DFT results

Experiment gives Ge3N4 (phase not stated) a formation enthalpy of -68.2 kJ/mol (298 K). We ran DFT (PBEsol) on Ge₃N₄ in I-43d, #220 (remark: doubtful: it includes the strain energy of another functional's geometry) and found that its heat of formation is -0.1 eV per atom.

When Mo₃ZrTe₈ in Pm, #6 is calculated with PET-OMat-S (machine-learned potential) (remark: doubtful: it includes the strain energy of another functional's geometry), the heat of formation is -0.3 eV per atom.

We ran DFT (PBE) on NiCoFe₂B₂ in Fmm2, #42 and found that its heat of formation is -0.3 eV per atom.

We ran DFT (PBEsol) on Zn₄Be₂Te₃Se₃ in Cm, #8 and found that its heat of formation is -0.5 eV per atom.

When K3AuSi4 in Pmmn is calculated with WC (remark: doubtful: it includes the strain energy of another functional's geometry), the heat of formation is -0.2 eV per atom.

When Ni₃Co₂Si₁₀ in Immm, #71 is calculated with PET-OMat-S (machine-learned potential), the heat of formation is -0.4 eV per atom.

When ordered In₀.₅Ga₁.₅O₃ in Cm, #8 is calculated with SevenNet-0 (machine-learned potential), the heat of formation is -1.8 eV per atom.

We ran WC on NiCo₂Ti₃Si₃ in Amm2, #38 (remark: doubtful: it includes the strain energy of another functional's geometry) and found that its heat of formation is -0.8 eV per atom.

We ran SevenNet-l3i5 (machine-learned potential) on ordered Rb₀.₅Li₀.₅F in C2/c, #15 and found that its heat of formation is -2.8 eV per atom.

When a freestanding sheet of MoWSe₂Te₂ in Pmn2₁, #31 (1L nanosheet) is calculated with DFT-LDA (remark: doubtful: it includes the strain energy of another functional's geometry), the heat of formation is -0.3 eV per atom.

We ran SevenNet-l3i5 (machine-learned potential) on a freestanding sheet of BiSbSTe₂ and found that its heat of formation is -0.2 eV per atom.

When a sheet of Bi2BrICl4 is calculated with MS2 (remark: doubtful: it includes the strain energy of another functional's geometry), the heat of formation is -0.9 eV per atom.

When NbTaY₂O₈ in C2, #5 is calculated with DFT (PBEsol), the heat of formation is -3.3 eV per atom.

In the lab, Al2O3 (α, R-3c) shows a formation enthalpy of -1675.7 kJ/mol. When theta-Al₂O₃ in C2/m, #12 is calculated with MACE-MPA-0+D3(BJ) (machine-learned potential), the heat of formation is -3.2 eV per atom.

We ran DFT-LDA on Ge4Bi3SbSe10 in Pm (remark: doubtful: it includes the strain energy of another functional's geometry) and found that its heat of formation is -0.2 eV per atom.

When VCoSi in Pnma is calculated with DFT-LDA (remark: doubtful: it includes the strain energy of another functional's geometry), the heat of formation is -0.6 eV per atom.

In the lab, TiN (Fm-3m) shows a formation enthalpy of -337.9 kJ/mol (fcc metal lattice, 298 K). When TiN is calculated with DFT (PBE), the heat of formation is -1.7 eV per atom.

We ran DFT (r2SCAN) on RuNiAl3 in I4mm and found that its heat of formation is -0.7 eV per atom.

When Li2Sr6SbAsO12 in R-3 is calculated with DFT (PBEsol), the heat of formation is -2.5 eV per atom.

We ran PET-OMAD-S (machine-learned potential) on ordered In₀.₅Ga₀.₅Se in I4/mcm, #140 and found that its heat of formation is -0.5 eV per atom.

In the lab, ZrS2 (trigonal, P-3m1) shows a formation enthalpy of -569 kJ/mol. We ran DFT (PBEsol) on ZrS2 in P21/c and found that its heat of formation is -1.6 eV per atom.

We ran PBE+D4 on a freestanding sheet of GaIn₃Se₃S in Cm, #8 (1L nanosheet) (remark: doubtful: it includes the strain energy of another functional's geometry) and found that its heat of formation is -0.4 eV per atom.

We ran DFT (PBE) on Zn₂CdMgO₄ in P3m1, #156 and found that its heat of formation is -1.6 eV per atom.

When Nb₂TaN₃ in Amm2, #38 is calculated with PET-OMat-S (machine-learned potential), the heat of formation is -1.2 eV per atom.

Experiment gives InTe (I4/mcm) a formation enthalpy of -0.369 eV/atom (298.15 K, direct synthesis in a calorimetric bomb). When InTe in P6₃/mmc, #194 is calculated with MACE-MPA-0 (machine-learned potential), the heat of formation is -0.3 eV per atom.

We ran rev-vdW-DF2 on ReW₂S₆ in Cm, #8 and found that its heat of formation is -0.9 eV per atom.

In the lab, TiTe2 (P-3m1) shows a formation enthalpy of -50.9 kcal/mol. When TiTe₂ in Fd-3m, #227 is calculated with DFT (PBEsol), the heat of formation is -0.7 eV per atom.

When a freestanding sheet of Janus PtSSe (1L nanosheet) is calculated with PET-OMat-S (machine-learned potential) (remark: doubtful: it includes the strain energy of another functional's geometry), the heat of formation is -0.4 eV per atom.

In the lab, InSe (R3m) shows a formation enthalpy of -118 kJ/mol (rhombohedral, 298 K). We ran optB88-vdW on InSe in R3m, #160 (remark: doubtful: it includes the strain energy of another functional's geometry) and found that its heat of formation is -0.5 eV per atom.

We ran SevenNet-l3i5 (machine-learned potential) on VS2 in P-3m1 (remark: doubtful: it includes the strain energy of another functional's geometry) and found that its heat of formation is -0.8 eV per atom.

When Zn₂MgCdSe₄ in P-42m, #111 is calculated with r²SCAN+D3(BJ) (remark: doubtful: it includes the strain energy of another functional's geometry), the heat of formation is -0.9 eV per atom.

In the lab, CoSi (FeSi type, P213) shows a formation enthalpy of -24 kcal/mol, or -0.52 eV/atom. We ran DFT (PBEsol) on CsCl-type CoSi in Pm-3m, #221 and found that its heat of formation is -0.5 eV per atom.